DFT results

DSH+SOC gives K2MgZnSTe2 [Cm] a calculated minimum direct energy gap of 3.632 eV.
TASK gives the calcium oxide CaO2 [Immm, no. 71] (-2.25% biaxial strain in the (100) plane, other dimensions held) a calculated minimum direct energy gap of 3.686 eV.
HSE predicts that CsAgO2 [C2/c] (on the lattice of RbAgO2) has a calculated minimum direct energy gap of 3.022 eV.
GW (G0W0 from HSE06) predicts that Ag1 Ga1 Ge1 Se4 [I-4, no. 82] (+1.2% uniaxial strain along [100]) has a calculated minimum direct energy gap of 2.574 eV. Measurements on unstrained Ag0.5Ga0.5Ge0.5Se2 (alloy, I-42d) find a band gap of 2.01 eV (UV-Vis diffuse reflectance).
HSE gives Ca1 Lu1 N1 O1 [Pmma, no. 51] a calculated minimum direct energy gap of 2.479 eV.
HSE gives the mercury cadmium sulfide Hg4CdS5 [R3m, no. 160] a calculated minimum direct energy gap of 0.619 eV.
DD-r2SCANH predicts that As2 Ga3 In1 P2 [R3m, no. 160] (+3.38% shear strain between [0001] and [1-100]) has a calculated minimum direct energy gap of 1.041 eV.
r²SCAN gives the lithium yttrium sulfide LiYS2 [I41/amd, no. 141] (-1.6% biaxial strain in the (001) plane) a calculated minimum direct energy gap of 2.454 eV.
evGW@r2SCAN predicts that Br5 I1 Rb2 Zr1 [I4mm, no. 107] has a calculated minimum direct energy gap of 5.529 eV.
HISS+SOC gives chalcopyrite AgAlSe2 (at 1.5 GPa) a calculated minimum direct energy gap of 2.812 eV. Experiment gives AgAlSe2 (I-42d) at ambient pressure a band gap of 2.55 eV.
HSE06+D3 predicts that the sodium zirconium chloride Na2ZrCl6 [R-3, no. 148] has a calculated minimum direct energy gap of 5.075 eV.
r2SCAN+D3(BJ) gives the tin hydride SnH4 [C2/c, no. 15] (at 1 GPa) a calculated minimum direct energy gap of 5.242 eV.